According to DFT (r2SCAN), TiMnRhGe (space group F-43m) (+0.8% biaxial strain in the (001) plane) has an atomic volume of 13 Å³/atom. At the DFT (r2SCAN) level, disodium tin trioxide (Na2SnO3) (space group C2/c) shows a static εr of 6. At the DFT (r2SCAN) level, HfZrTi2Ni4Ge4 (space group Pm) (+2.25% shear strain between [010] and [001]) shows an energy relative to the unstrained structure of 2.281 meV/atom and a τ_shear of 2.067 GPa. At the hybrid DFT (HSE06) level, AgSeF6 (space group Fm-3m) shows an E_f of -1.5 eV atom⁻¹. At the DFT (PBEsol) level, Ag2ZnSiS2TeSe (space group Cm) shows an E_f of -0.3 eV atom⁻¹. At the vdW-DF2 level, Ta2ZnGa3 (space group R-3m) shows a calculated electronic band gap of 0.0 eV. At the DFT (PBEsol) level, WRu3N4 (space group Cmm2) shows a lowest Γ-point phonon frequency excluding acoustic modes (imaginary reported as negative) of -97.44 cm⁻¹. According to DFT (r2SCAN), AlGa3N3As (space group Cm) (on the lattice of AlGa3N3P) has a near-Fermi-level density of states (DOS, window half-width ≈ 0.2 eV) of 0.048 states/eV per atom. According to r2SCAN+D3(BJ), Al4TeSeS2 (space group R3m) (at 4 GPa) has a lowest Γ-point phonon frequency excluding acoustic modes (imaginary reported as negative) of 35.76 cm⁻¹. According to DFT (PBEsol), W2IrNi (space group Pmm2) (+1.5% uniaxial strain along [100]) has an atomic volume of 14 Å³/atom. According to rVV10, bismuth(III) bromide (BiBr3) (space group C2/m) (+1% biaxial strain in the (001) plane, other dimensions held) has an energy relative to the unstrained structure of 0.705 meV/atom and a mean biaxial stress (tension positive) of 0.304 GPa. At the HSE06@PBE level, β-strontium carbodiimide shows a calculated lowest direct bandgap of 5.341 eV. At the HSE06@PBE level, Mg3Se2Te (space group I-4m2) shows a calculated lowest direct bandgap of 2.935 eV. At the DFT (r2SCAN) level, bromellite (beryllium monoxide) (+5.4% shear strain between [11-20] and [0001]) shows an energy relative to the unstrained structure of 9.174 meV/atom and a τ_shear of 7.883 GPa. When Mg0.25Zn0.75O (alloy, P63mc) is measured, the band gap is 3.83 eV (film, optical absorption). According to DD-r2SCANH, ordered Mg0.25Zn0.75O (space group P-43m) (at 2 GPa) has a calculated lowest direct bandgap of 3.906 eV. According to DFT (r2SCAN), Na2YBiTe3Se (space group Pm) (+1% biaxial strain in the (010) plane) (remark: without LO-TO splitting) has a highest Γ-point phonon frequency of 181 cm⁻¹. At the vdW-DF2 level, GeSi2C3 (space group Cm) (+2% biaxial strain in the (001) plane) shows a calculated electronic band gap of 1.2 eV. According to TM, chalcopyrite BeGeN2 (-0.8% biaxial strain in the (100) plane) has an energy relative to the unstrained structure of 1.309 meV/atom and a mean biaxial stress (tension positive) of -2.849 GPa. At the r2SCAN+rVV10 level, Ge3C (space group P3m1) (-2.4% biaxial strain in the (10-10) plane) shows a near-Fermi-level density of states (DOS, window half-width ≈ 0.2 eV) of 0.158 states/eV per atom, a Fermi velocity averaged over the Fermi surface of 4.186 10⁵ m/s, an energy relative to the unstrained structure of 15.04 meV/atom and a mean biaxial stress (tension positive) of -5.934 GPa. At the hybrid DFT (HSE06) level, tellurium (Te) (space group Pm-3m) (at 3 GPa) shows a near-Fermi-level density of states (DOS, window half-width ≈ 0.2 eV) of 0.479 states/eV per atom and a Fermi velocity averaged over the Fermi surface of 17.85 10⁵ m/s. According to hybrid DFT (HSE06), Ba2LaFeO6 (space group Fm-3m) (on the lattice of Ba2ScFeO6) (remark: without LO-TO splitting) has a highest Γ-point phonon frequency of 878 cm⁻¹. According to DFT (LDA), ZnIn2SeS3 (space group Cm) has a directionally averaged hole effective mass (harmonic mean) of 0.308 m₀. According to GAM, VPt3 (space group Pm-3m) (+3% uniaxial strain along [001]) (remark: without LO-TO splitting) has a highest Γ-point phonon frequency of 206 cm⁻¹. At the hybrid DFT (HSE06) level, calcium pyroniobate (Ca2Nb2O7) (space group Cmc21) (on the lattice of Sr2Nb2O7) shows a calculated lowest direct bandgap of 4.690 eV.